| crystal | space group | system | method | remark | result | lab value |
|---|---|---|---|---|---|---|
| monoclinic V3SSe5 | No. 8 | constrained to the Mo3SSe5 lattice | r2SCAN+D3(BJ) | - | largest local magnetic moment (spin contribution) 1.114 Bohr magnetons | - |
| stibnite diantimony trisulfide | No. 62 | - | rev-vdW-DF2 | - | theoretical E_g (direct) 1.218 eV | smallest direct gap = 1.72 eV (single crystal, direct, optical absorption) |
| tetragonal PbVO2H | No. 123 | - | DFT-r2SCAN | - | cell volume per atom 12 Å3/atom | - |
| tetragonal MoNi9As2 | No. 123 | ε_biax = +3.6% in the (110) plane | DFT-r2SCAN | - | cell length a 3.574 Å; unit-cell parameter c 11.21 Å; crystal density 8.993 g/cc; mean nearest-neighbour distance 2.448 Å; shortest Ni–neighbor distance in the first coordination shell 2.447 Å; longest center-to-vertex distance in the Ni coordination polyhedron 2.682 Å | - |
| VReFe4 | F-43m | +2% biaxial strain in the (001) plane, other dimensions held | DFT-PBEsol | - | DOS within ~0.2 eV of E_F 1.490 states/eV per atom; spin polarisation in the vicinity of the Fermi level 9.90 %; largest local magnetic moment (spin contribution) 1.172 Bohr magnetons; magnetocrystalline anisotropy energy (positive for an easy axis) -0.035 meV per atom; magnetocrystalline anisotropy energy per unit volume (positive values favor an easy axis) -0.480 MJ/m³; atomic orbital magnetic moment (most magnetic element) 0.050 Bohr magnetons | - |
| tetragonal SrCuBi | No. 129 | - | DFT (LDA) | - | compression modulus 52 GPa | - |
| Cd5Zn2S6Se | R3m | -2% uniaxial strain along [0001] | DFT-PBEsol | - | hole effective mass m_h* harmonically averaged over directions 0.300 m0; E_strained − E_unstrained 2.520 meV per atom; longitudinal stress in uniaxial tension (+) or compression (−) -1.570 GPa | - |
| tetragonal MnRu2In3 | No. 123 | constrained to the MnCo2In3 lattice | DFT (LDA) | - | DOS within ~0.2 eV of E_F 0.735 states/eV per atom; spin polarisation in the vicinity of the Fermi level -16.66 %; largest local magnetic moment (spin contribution) 2.364 Bohr magnetons; magnetocrystalline anisotropy energy (positive for an easy axis) 0.010 meV per atom; magnetocrystalline anisotropy energy per unit volume (positive values favor an easy axis) 0.107 MJ/m³; atomic orbital magnetic moment (most magnetic element) 0.037 Bohr magnetons | - |
| orthorhombic Sr4Ag6AlGa | No. 42 | - | PET-OMAD-S (machine-learned potential) | - | formation energy from the elements -0.3 eV per atom | - |
| orthorhombic LaYPt4Ni6 | No. 71 | antiferromagnetic order between adjacent (010) planes | DFT-r2SCAN | doubtful | magnetic moment 0.0 μB per atom | - |
| atokite (Pd3Sn) | - | ε_biax = -1% in the (001) plane | DFT-PBEsol | - | cell volume per atom 16 Å3/atom | unstrained Pd3Sn (Pm-3m): volume = 15.71 Å³/atom (diffraction) |
| orthorhombic Ni5In | No. 65 | spin-paired calculation | WC | doubtful: it includes the strain energy of another functional's geometry | ΔE relative to the ferromagnetic (FM) start 5.21 meV per Ni atom | - |
| monoclinic In8AlGaAs10 | No. 8 | - | DFT-HSE06 | - | theoretical E_g (direct) 0.648 eV | - |
| BaNbP2 | R-3m | - | rev-vdW-DF2 | - | DOS within ~0.2 eV of E_F 0.667 states/eV per atom; average Fermi velocity 3.485 10⁵ m/s | - |
| C7H6ClN3O4S2 | P1 | +1.5% biaxial strain in the (001) plane, other dimensions held | r2SCAN+D3(BJ) | doubtful | hole effective mass m_h* harmonically averaged over directions 6.301 m0 | - |
| trigonal HfZrTaS6 | No. 156 | constrained to the HfZrTaSe6 lattice | HSE06+D3(BJ) | - | DOS within ~0.2 eV of E_F 0.180 states/eV per atom | - |
| cubic As2Ir2O7 | No. 227 | - | DFT-PBEsol | - | DOS within ~0.4 eV of E_F 0.328 states/eV per atom | - |
| monoclinic In2AlSb3 | No. 8 | - | DFT-PBEsol | - | crystal density 5.259 g/cc; mean nearest-neighbour distance 2.742 Å; cell length a 16.77 Å; lattice parameter b 4.518 Å; unit-cell parameter c 10.78 Å; conventional unit-cell parameter β 105.9 ° | - |
| trigonal lutetium oxyselenide | No. 164 | - | DFT-HSE06 | - | theoretical E_g 3.0 eV | - |
| trigonal PdRuF6 | No. 143 | - | SevenNet-0 (machine-learned potential) | - | shear modulus (VRH average) 15.34 GPa; VRH-averaged elastic modulus E 36.19 GPa; highest phonon frequency at q = 0 for the cell used in the calculation 532.0 1/cm; energy relative to the ordered R-3 structure 32.69 meV per atom; Poisson's ratio ν_H in the Hill approximation 0.179; longitudinal sound velocity v_l (polycrystalline) 2.898 km/s | - |
| ZrTiGe2O8 | I-4 | +2.4% biaxial strain in the (001) plane, other dimensions held | DD-r2SCANH | - | theoretical E_g 4.5 eV | - |
| orthorhombic Mg4Mo3WN8 | No. 44 | - | GW (G0W0 from r2SCAN) | - | theoretical E_g 1.2 eV | - |
| 15R-ZnS | R3m | -1.5% uniaxial strain along [0001] | DFT-HSE06 | - | average strain perpendicular to the loading direction 0.419 % | - |
| VW3O8 | Immm | -3.6% uniaxial strain along [001] | SCAN+rVV10 | - | DOS within ~0.4 eV of E_F 0.311 states/eV per atom; spin polarisation in the vicinity of the Fermi level -19.86 %; largest local magnetic moment (spin contribution) 1.853 Bohr magnetons | - |
| Ni5Au | P4/mmm | - | DFT-PBEsol | - | lowest q = 0 optical phonon frequency ν_opt (minus sign if imaginary) 78.38 1/cm | - |
| cubic BaSiH6 | No. 225 | - | PET-MAD-S 1.6 (machine-learned potential) | without LO-TO splitting | top zone-centre optical mode 2107 1/cm | - |
| orthorhombic TiPd3 | No. 59 | ε_biax = +3% in the (001) plane | DFT-r2SCAN | doubtful: the average over energy may be far from the value at the Fermi level itself, and can even change the other way | DOS within ~0.2 eV of E_F 0.525 states/eV per atom | - |
| Ca4SnGeS6 | C2/m | - | DFT-r2SCAN | - | cell volume per atom 23 Å3/atom | - |
| tetragonal FeIr2Zn | No. 123 | ε_biax = +2% in the (001) plane | r2SCAN+SOC | - | DOS within ~0.4 eV of E_F 0.690 states/eV per atom; largest local magnetic moment (spin contribution) 3.024 Bohr magnetons; largest single-atom μ_orb (magnitude) 0.090 Bohr magnetons | - |
| rhombohedral calcium fluorotitanate | No. 166 | - | M06-SX | - | theoretical E_g 7.3 eV | - |
| monoclinic Ta4NbFe | No. 12 | - | DFT-PBEsol | - | magnetic moment 0.0 μB per atom | - |
| Ba3As2S8 | P-3m1 | -0.75% biaxial strain in the (0001) plane | DFT-r2SCAN | - | relative change in the (0001) interplanar spacing 0.231 % | - |